chromous fluoride [No. 14] was studied in BEEF-vdW, where its enthalpy of formation equals -2.45 eV per atom. Measurements on CrF2 (P21/c) find a formation enthalpy of -780.7 kJ/mol (298.15 K, critical assessment of measured equilibria).